{"compound": "O6Pb2SnTi", "space_group": "Amm2, No. 38", "method": "SevenNet-0 (machine-learned potential)", "lowest q = 0 optical phonon frequency ν_opt (minus sign if imaginary) [cm⁻¹]": 40.72}
{"compound": "FeCoNi", "space_group": "P3m1", "system": "+3% uniaxial strain along [0001]", "method": "r2SCAN meta-GGA", "net magnetic moment μ [μB per atom]": 1.8, "expt.": "unstrained Fe0.333Co0.333Ni0.333 (alloy, Fm-3m): saturation moment per atom 1.702 μB (5 K, SQUID magnetometry)"}
{"compound": "MgO2Zn", "space_group": "Pmn21, No. 31", "method": "DFT (PBE)", "maximum distance from O to its first-shell neighbors [angstrom]": 2.012}
{"compound": "Li2NbO6Ta", "space_group": "R3, No. 146", "system": "uniaxial [1-100] strain of +1.6%", "method": "DFT (PBEsol)", "E_strain [meV/atom]": 1.314, "uniaxial stress (tension positive) [GPa]": 2.891}
{"compound": "AsCo2I", "system": "nanosheet, at the lattice parameters of Fe2AsI", "method": "PW91", "remark": "doubtful", "electron work function [eV]": 4.4}
{"compound": "AgAlSe2", "space_group": "Pm, No. 6", "method": "r2SCAN meta-GGA", "remark": "doubtful: the average over energy may be far from the value at the Fermi level itself, and can even change the other way", "density of electronic states g(E) within roughly 0.4 eV on either side of the Fermi level [states/eV per atom]": 0.381}
{"compound": "Sr2TiRuO6", "space_group": "I4/m", "system": "+2.4% biaxial strain in the (001) plane, other dimensions held", "method": "DFT (PBE)", "average nearest-neighbor distance ⟨dNN⟩ [angstrom]": 2.146, "shortest Ti–X distance (X in the first shell) [angstrom]": 1.965, "maximum distance from Ti to its first-shell neighbors [angstrom]": 2.013}
{"compound": "MnRuSn4", "space_group": "I422", "method": "DFT (PBE)", "formation enthalpy [eV/atom]": -0.1}
{"compound": "AlGaInN3", "space_group": "P3m1, No. 156", "method": "PET-OMat-S (machine-learned potential)", "lowest q = 0 optical phonon frequency ν_opt (minus sign if imaginary) [cm⁻¹]": 96.26}
{"compound": "LaO6Y3", "space_group": "P3m1, No. 156", "method": "DFT (PBEsol)", "average volume per atom [Å³ per atom]": 14}
{"compound": "body-centered cubic Zr", "method": "DFT (PBEsol)", "average volume per atom [Å³ per atom]": 22, "expt.": "volume 23.72 Å³/atom (diffraction)"}
{"compound": "AuGaO4Zn", "space_group": "R3m, No. 160", "method": "MACE-MPA-0 (machine-learned potential)", "formation enthalpy [eV/atom]": -1.1}
{"compound": "B2NP", "space_group": "R3m, No. 160", "system": "-0.8% (0001) biaxial strain", "method": "DFT (PBEsol)", "E_strain [meV/atom]": 1.920, "average in-plane stress (tensile positive) [GPa]": -4.203}
{"compound": "La2LuAlO6", "space_group": "R-3", "method": "SevenNet-0+D3(BJ) (machine-learned potential)", "formation enthalpy [eV/atom]": -3.5}
{"compound": "HfN2Ta", "space_group": "P-6m2, No. 187", "method": "DFT (PBEsol)", "average volume per atom [Å³ per atom]": 11}
{"compound": "CHfNNb", "space_group": "P3m1, No. 156", "method": "DFT (PBE)", "average volume per atom [Å³ per atom]": 12}
{"compound": "NbO10Ti5", "space_group": "Amm2, No. 38", "method": "DFT (PBEsol)", "average volume per atom [Å³ per atom]": 12}
{"compound": "S2V", "space_group": "P-3m1, No. 164", "method": "r²SCAN+rVV10", "lowest q = 0 optical phonon frequency ν_opt (minus sign if imaginary) [cm⁻¹]": 229.5}
{"compound": "CrHfN2", "space_group": "P3m1, No. 156", "method": "r2SCAN meta-GGA", "density of electronic states g(E) within roughly 0.2 eV on either side of the Fermi level [states/eV per atom]": 0.512, "average vF [10⁵ m/s]": 3.793, "spin polarisation in the vicinity of the Fermi level [%]": 19.01, "maximum atom-resolved spin moment [μB]": 2.762}
{"compound": "K6Mn7O14", "space_group": "R-3", "method": "PBE+U", "net magnetic moment μ [μB per atom]": 1.0}
{"compound": "WSeS", "system": "sheet, +2.25% uniaxial strain along a shortest lattice vector, other dimensions held", "method": "GFN1-xTB (tight binding)", "average electron effective mass [mₑ]": 0.41}
{"compound": "Sb2POF", "space_group": "P4/nmm", "method": "DFT-LDA", "formation enthalpy [eV/atom]": -1.1}
{"compound": "GeSn3", "space_group": "P-4m2, No. 115", "method": "PW91", "average volume per atom [Å³ per atom]": 33}
{"compound": "FeGa4", "space_group": "Im-3m, No. 229", "method": "MACE-MPA-0 (machine-learned potential)", "formation enthalpy [eV/atom]": -0.2}